Computed values

Task: estimate the SevenNet-l3i5 (machine-learned potential) result for O(N) (site 3 of 4) in Si2GeN4 (space group P2_1/m, #11) (1/16 substitution).
Answer: energy of substitution -1.11 eV

Task: estimate the PBE result for Ge(In) (4-fold site) in In2CS (space group R3m, #160) (1/14 substitution) (remark: doubtful).
Answer: net spin magnetization integrated over the cell 0.926 μB

Task: estimate the Stillinger-Weber (force field) result for Cd3SeTe2 (010) (space group Imm2, #44) (film 13.8 angstroms in thickness).
Answer: specific surface energy 0.61 J m⁻²

Q: What does HSE06 give for Sn(Ga) in gallium aluminum nitride (Ga3AlN4) (space group P-43m, #215) (doped with 8.33% tin)?
A: The calculated largest energy gap near the Fermi level is 3.053 eV and the calculated HOMO-LUMO gap is 0.000 eV.
Measurements on Al0.25Ga0.75N (alloy) find an optical gap of 4.2 eV (film, nanostructure, 10 K, approximate absorption edge, waveguide layer in GaN quantum dot heterostructure, photoluminescence excitation).

Task: estimate the MACE-MPA-0 (machine-learned potential) result for a neutral O vacancy in SrCaCu2O4 (space group P4/mmm) (32-atom cell, from the pure elements).
Answer: defect formation energy 2.39 eV

Task: estimate the r2SCAN result for a sheet of SnGeTeSe (remark: doubtful).
Answer: electron affinity χ 3.25 eV

Q: What does PBEsol give for neutral V(Hf) (site 2 of 2) in hafnium zirconium oxide (Hf3ZrO8) (space group P-4m2, #115) (calculated in a cell of 48 atoms)?
A: The average outward displacement of the defect's nearest neighbors is 0.098 angstrom and the largest displacement of a host atom is 0.181 angstrom.

Task: estimate the PBEsol result for zinc telluride (ZnTe) (space group F-43m, #216).
Answer: Voigt–Reuss–Hill shear modulus 24.16 GPa, VRH-averaged elastic modulus E 62.68 GPa, elastic stiffness c11 72.45 GPa, elastic stiffness c12 40.99 GPa, elastic stiffness c44 32.22 GPa and Voigt-Reuss-Hill Poisson ratio ν_VRH 0.297
Measurements on ZnTe (F-43m) find a shear modulus of 23.5 GPa, a Young's modulus of 61.1 GPa, a C11 of 72.2 GPa (cubic), a C12 of 40.7 GPa (300 K), a C44 of 31.2 GPa (300 K) and a Poisson's ratio of 0.3 (isotropic average of measured elastic constants).

Q: What does PBE0 give for S(Cl) in Ba2PCl (space group R-3m, #166) (1/7 substitution) (remark: doubtful)?
A: The calculated largest energy gap near the Fermi level is 1.671 eV.

Task: estimate the PBEsol result for F(O) in aluminum(III) oxide (Al2O3) (space group R-3, #148) (1/24 substitution).
Answer: lattice parameter along the a axis 4.868 angstrom, cell parameter along the c axis 13.52 angstrom, average distance from the impurity site to the 4 nearest atoms 2.135 angstrom and ΔV/V (per-atom volumes) 2.441 %

Task: estimate the LDA result for the (001) face of yttrium orthoniobate (YNbO4) (space group P2/c, #13) (film 5.3 angstroms in thickness).
Answer: ionisation energy 7.43 eV

Q: What does LDA give for Ti(Bi) in LuBi2O4Cl (space group P4/mmm, #123) (doped with 25% titanium)?
A: The net spin magnetization integrated over the cell is 0.988 μB and the largest local magnetic moment (spin contribution) is 0.674 μB.